Compound & Symmetry & Case & Method & Remark & Result & expt. \\
\hline
(0001) Fe3Re surface & P63/mmc, hexagonal & 10.0 Å slab & DFT-PBE & doubtful & density of states within about 0.2 eV of the Fermi level 1.320 states/eV per atom & - \\
(10-10) hexagonal iron monogermanide surface & - & 14.3 Å slab & DFT-PBE & - & net moment 0.78 μB per atom & - \\
(100) AlInGaN3 surface & C2/m, monoclinic & 7.5 Å slab & DFT-r2SCAN & - & ionization potential 6.52 eV & - \\
ordered W0.25Mo0.75STe & P3m1, trigonal & Cl on the S site (Cl_{S}) (site 3 of 4), 1 out of 16 & DFT (LDA) & doubtful & net spin moment of the cell 0.147 μB; largest spin moment on one atom 0.043 μB & - \\
(010) AlNb surface & Cmmm, orthorhombic & 12.9 Å slab & r2SCAN+rVV10 & - & density of states within about 0.2 eV of the Fermi level 0.480 states/eV per atom & - \\
CsK3Ag2Bi2 & Pm & - & PBE+D3(BJ) & - & mean electron mass 0.18 electron masses & - \\
ordered AlP0.75As0.25 & R3m, rhombohedral & - & DFT-PBEsol & - & transverse speed of sound in a polycrystal 4.028 km/s; elastic Debye temperature 483.6 K & - \\
Sc2SeTe2 & P-6m2, hexagonal & - & DFT-PBEsol & doubtful & density of states within about 0.2 eV of the Fermi level 0.068 states/eV per atom & - \\
Pt3TeSSe4 & Cm, monoclinic & I on the Se site (I_{Se}) (site 1 of 4), 1 out of 12 & r2SCAN+D3(BJ) & - & lattice constant a 12.43 Å; lattice constant b 3.764 Å; lattice constant c 8.635 Å; mean distance from the doped site to its 3 nearest neighbours 2.776 Å; change in volume per atom 3.082 % & - \\
In3P2As & I-4m2, tetragonal & neutral antisite As on the In sublattice (As_{In}) (next to 4 P), 30-atom supercell & DFT-PBEsol & - & calculated widest gap near the Fermi level 0.438 eV; calculated gap between filled and empty levels 0.438 eV & - \\
Al3Pt2 & - & (10-10)-oriented film, with a thickness of about 11 Å & DFT-PBE & - & density of states within about 0.2 eV of the Fermi level 0.291 states/eV per atom & - \\
Sn4S3O & - & ultrathin sheet & SevenNet-0 (machine-learned potential) & doubtful: the cell and its end members may not have kept one structure & energy of mixing from SnO and SnS as such sheets 44.58 meV/atom & - \\
hexagonal diamond Sn & P63/mmc & (0001) surface, 7.7 Å film, hydrogen-capped & DFT-PBE & - & ionization potential 4.66 eV & - \\
TiBi2NiS6 & R3, rhombohedral & Ge on the Bi site (Ge_{Bi}) (site 2 of 2), 1 out of 8 & DFT-PBEsol & not the ground state & net spin moment of the cell 7.03 μB; largest spin moment on one atom 1.077 μB & - \\
(100) CuAg2Sb surface & Pmn21, orthorhombic & 9.2 Å slab & DFT-r2SCAN & - & calculated band gap 0.00 eV & - \\
Sn3SSe5 & R3, rhombohedral & ultrathin sheet, 2-layer & HSE06@PBE & doubtful & electron affinity 5.03 eV & - \\
PtSnS2Se2 & Pm, monoclinic & ultrathin sheet, 2-layer & PBE+D3(BJ) & doubtful: the k-points may have missed a band edge, or a crossing of bands & mean electron mass 1.05 electron masses & - \\
δ-Ni3Ta & - & - & vdW-DF-cx & - & density of states within about 0.2 eV of the Fermi level 0.611 states/eV per atom & - \\
Bi2MnTe4 & R-3m, rhombohedral & neutral antisite Bi on the Te sublattice (Bi_{Te}) (next to 3 Bi), 28-atom supercell & DFT (LDA) & doubtful: the moment doesn't fit the electron count, so bands are partly filled on this k-mesh & calculated gap between filled and empty levels 0.000 eV & - \\
MnP-type palladium monosilicide & - & - & DFT-PBEsol & - & lattice constant a 5.545 Å; lattice constant b 3.452 Å; lattice constant c 6.076 Å; density 7.680 g/cm³; mean distance to the nearest neighbour 2.430 Å; shortest distance between two atoms 2.430 Å & a = 5.599, b = 3.381, c = 6.133 Å (diffraction, on the paper's own axes), density = 7.69 g/cm³ \\
(100) In2Sc2YN5 surface & C2/m, monoclinic & 9.5 Å slab & DFT-PBE & - & surface energy 1.99 J/m² & - \\
TiCuAl4 & I-4m2 & neutral Ti vacancy, 24-atom cell & DFT-PBE & - & density of states within about 0.4 eV of the Fermi level 0.409 states/eV per atom & - \\
(100) potassium aluminium tetrafluoride surface & I-4m2, tetragonal & 7.3 Å slab & HSE06@PBE & - & calculated band gap 8.58 eV & - \\
AlMnO3 & P-1, triclinic & F on the O site (F_{O}) (site 2 of 3), 1 out of 18 & r2SCAN+rVV10 & doubtful: it includes the strain energy of another functional's geometry & substitution energy -0.48 eV & - \\
wurtzite Si0.5Ge0.5 & P63mc, hexagonal & Al on the Si site (Al_{Si}), 1 out of 18 & DFT (LDA) & - & calculated widest gap near the Fermi level 0.348 eV; calculated gap between filled and empty levels 0.000 eV & Si0.5Ge0.5 (alloy, amorphous): optical gap = 1.43 eV (film, hydrogenated a-Si,Ge:H, about 50 at.% Ge, magnetron sputtered, Tauc plot) \\
PdCs2C2 & P-3m1, trigonal & - & MACE-MPA-0 (machine-learned potential) & - & energy of formation -0.03 eV per atom & - \\
(10-10) CoRh surface & R-3m, rhombohedral & 4.5 Å slab & MACE-MPA-0 (machine-learned potential) & - & surface energy 2.13 J/m² & - \\
In2AlN3 & P3m1 & Hg substituting for Al, 1 in 4 & DFT-PBEsol & doubtful: the moment doesn't fit the electron count, so bands are partly filled on this k-mesh & net spin moment of the cell 0.558 μB; largest spin moment on one atom 0.074 μB & - \\
SbVC2 & R3m, rhombohedral & ultrathin sheet, 2-layer & PBE+D3(BJ) & - & mean distance to the nearest neighbour 2.000 Å; height between the outermost atoms 10.33 Å; mean spacing of the layers 6.908 Å & - \\
ordered Sn0.25Ge0.125Si0.625 & R3m, rhombohedral & - & DFT-PBEsol & - & density of states within about 0.4 eV of the Fermi level 0.074 states/eV per atom & - \\
ordered ZrSe1.25S0.75 & P1, triclinic & - & DFT-r2SCAN & - & highest zone-centre vibration of the computed cell 330.3 cm⁻¹; energy of mixing from ZrS2 and ZrSe2 in the P21/c structure 17.59 meV/atom & - \\
(010) Zn3Mg3SSe5 surface & Cm, monoclinic & 12.3 Å slab & HSE06@PBE & - & calculated smallest direct gap 3.038 eV & - \\